Simulation summary

Rh2BiSbS2 in P2_1, no. 4, 4 + 4 superlattice | HSE06 hybrid DFT | calculated bandgap energy: 1.17 eV
lutetium oxybromide, atomically thin sheet, two layers, parallel, Br over Lu | HISS+SOC | calculated bandgap energy: 5.44 eV
chalcopyrite ZnSnAs2 in I-42d | HSE06 hybrid DFT | calculated bandgap energy: 0.70 eV; vs lab value: band gap 0.67 eV
Zn3Ir3Co2 in Pmmm, 1 + 1 superlattice | GGA-PBEsol | calculated bandgap energy: 0.00 eV
matlockite-type BaFI in P4/nmm | HSE06@PBE | calculated bandgap energy: 5.00 eV
Cs2PtH2 (cesium platinum hydride) in I4/mmm, no. 139 | HSE06 hybrid DFT | calculated bandgap energy: 2.29 eV
Y2RuZnB (yttrium ruthenium zinc boride) in P4/mmm, no. 123 | PBEsol+DMFT | calculated bandgap energy: 0.00 eV
Y3CdN (yttrium cadmium nitride) in P4/mmm, no. 123 | r2SCAN meta-GGA | calculated bandgap energy: 0.00 eV
potassium sodium niobate in P4mm, no. 99, 2 + 2 superlattice | HSE06 hybrid DFT | calculated bandgap energy: 2.92 eV
IrPtAl2 in Fm-3m, 1 + 1 superlattice | HSE06 hybrid DFT | calculated bandgap energy: 0.00 eV
ordered Ta2In0.5Ga0.5 in C2/m, no. 12 | GGA-PBEsol | calculated bandgap energy: 0.00 eV
ordered Hf0.5Ti0.5V3 in P4mm, no. 99, 1 + 1 superlattice | HISS (remark: doubtful: it relaxed to a cell whose proportions differ from the given one's by over 8%) | calculated bandgap energy: 0.00 eV
scheelite-type barium tungstate in I4_1/a, no. 88 | HSE06 hybrid DFT (remark: doubtful: the pseudopotential, basis or grid may have caused an error) | calculated bandgap energy: 5.84 eV
PbAt2, atomically thin sheet, two layers, turned 180°, At over Pb | r²SCAN+rVV10 | calculated bandgap energy: 2.19 eV
CoPdSi2 in P21/m, 1 + 1 superlattice | AM05 | calculated bandgap energy: 0.00 eV
ceria (CeO2) in Fm-3m, no. 225 | r²SCAN0 | calculated bandgap energy: 4.67 eV; vs lab value: band gap 3.19 eV
intermetallic Cr5Sn in Cmmm, no. 65 | AM05 | calculated bandgap energy: 0.00 eV
InAu2Sb (indium gold antimonide) in Amm2, no. 38 | BEEF-vdW | calculated bandgap energy: 0.00 eV
MnCu2Ag2ZnAl2 in P4mm, no. 99, 1 + 1 superlattice | PBEsol+SOC | calculated bandgap energy: 0.00 eV
intermetallic Ti6MoFe in Pm-3, no. 200 | HSE06 hybrid DFT | calculated bandgap energy: 0.00 eV
LaAuO2 in P2/c | r2SCAN meta-GGA | calculated bandgap energy: 1.46 eV
Sr3CaCuAgSb2 in Pm, no. 6, 2 + 2 superlattice | HSE06 hybrid DFT | calculated bandgap energy: 0.30 eV
hcp gold | HISS | calculated bandgap energy: 0.00 eV; vs lab value: Au (Fm-3m): band gap 0 eV (a metal, no gap)
intermetallic Pd4Ag2AlGa in Pmmm, no. 47, 2 + 2 superlattice | WC | calculated bandgap energy: 0.00 eV
intermetallic Ta2Nb5V5 in P2/c, no. 13, 2 + 2 superlattice | AM05 | calculated bandgap energy: 0.00 eV
ordered Ta0.5Nb0.5B2 in P6/mmm, no. 191, 1 + 1 superlattice | PBEsol+DMFT | calculated bandgap energy: 0.00 eV
Rb2InCuCl6 (rubidium indium copper chloride) in Fm-3m, no. 225 | GGA-PBEsol | calculated bandgap energy: 0.00 eV
ordered Al0.5Ga0.5N in P3m1, no. 156, 2 + 2 superlattice | r2SCAN meta-GGA | calculated bandgap energy: 3.24 eV
intermetallic Fe3Pd2Pt2Ni in I4mm, no. 107, 1 + 1 superlattice | HSE12 | calculated bandgap energy: 0.00 eV
Ge2HfZrO6 in Pm, no. 6, 1 + 1 superlattice | HSE06 hybrid DFT | calculated bandgap energy: 4.68 eV
AgAu in P4/nmm, 2 + 2 superlattice | SG4 | calculated bandgap energy: 0.00 eV
silver in Im-3m, no. 229 | DFT-LDA | calculated bandgap energy: 0.00 eV; vs lab value: Ag (Fm-3m): band gap 0 eV (a metal, no gap)